At the HSE06 hybrid DFT level, monoclinic wolframite ScNbO4 (biaxial ε∥ = +1%, (001) plane) shows a theoretical energy band gap of 5.12 eV. Measurements on unstrained ScNbO4 (monoclinic wolframite-type, P2/c) find a band gap of 4.8 eV (powder, UV-vis diffuse reflectance).